First-principles data

crystal	space group	system	method	remark	result	expt.
VW4	Fmmm	-	r²SCAN+rVV10	-	density of states within about 0.2 eV of the Fermi level 0.433 states/eV per atom	-
K2Sn2PSb	P3m1	-	GGA-PBE	-	shear modulus (Hill average) 14.46 GPa; Young's modulus (Hill average) 36.03 GPa; elastic constant C11 48.09 GPa; elastic constant C12 14.37 GPa; elastic constant C13 13.89 GPa	-
Hf2Zr2C3N	R3m	-	GGA-PBE	-	calculated band gap 0.00 eV	-
ordered Al0.5In0.5As	P-3m1	at 1 GPa	r²SCAN	-	density of states within about 0.2 eV of the Fermi level 0.442 states/eV per atom	-
SbCoO3	P4mm	at 6 GPa	r²SCAN	-	density of states within about 0.2 eV of the Fermi level 0.105 states/eV per atom	-
AgLiSb2F12	R-3m	at 7.5 GPa	GGA-PBEsol	-	volume 14.9 Å³ per atom	-
HfZrNi2Al2	P-62m	-	revTPSS	-	density of states within about 0.4 eV of the Fermi level 0.516 states/eV per atom	-
Hf2ZrS6	Immm	-	GGA-PBE	-	density of states within about 0.2 eV of the Fermi level 0.178 states/eV per atom	-
Bi3Ta2N3O4	I-4m2	-	GGA-PBEsol	-	density of states within about 0.4 eV of the Fermi level 0.193 states/eV per atom	-
MoCrC2S2	P2/m	-	PET-OMat-S (machine-learned potential)	without LO-TO splitting	top optical phonon 713 cm⁻¹	-
K4OI2	I4/mmm	+2% biaxial strain in the (100) plane	GGA-PBE	-	volume 37.5 Å³ per atom	-
zinc-blende InP	F-43m	-	LAK	-	Poisson's ratio (Hill average) 0.272; Vickers hardness (empirical estimate) 5.490 GPa; longitudinal speed of sound in a polycrystal 5.062 km/s; transverse speed of sound in a polycrystal 2.831 km/s; elastic Debye temperature 314.0 K	Poisson's ratio = 0.369 (zincblende, 300 K, stress and strain within {111} plane; derived from measured elastic constants, ultrasonic wave velocity), Knoop hardness = 4.51 GPa, longitudinal speed of sound = 5.16 km/s, transverse speed of sound = 3.103 km/s (zincblende, 300 K, one of two shear modes), Debye temperature = 425 K
HfZr2TiS8	P-4m2	-	GGA-PBE	-	volume 20.1 Å³ per atom	-
Hf3Mo3CN5	P3m1	-	revTPSS	doubtful: it includes the strain energy of another functional's geometry	energy of formation -0.94 eV per atom	-
MnZnTe2	R-3m	+1.6% uniaxial strain along [0001]	GGA-PBE	-	density of states within about 0.2 eV of the Fermi level 0.494 states/eV per atom; mean Fermi velocity 4.993 10⁵ m/s; spin polarisation near the Fermi level 0.97 %; largest spin moment on one atom 3.655 μB	-
Si3C	P3m1	at 1.5 GPa	BLYP	-	density of states within about 0.4 eV of the Fermi level 0.231 states/eV per atom	-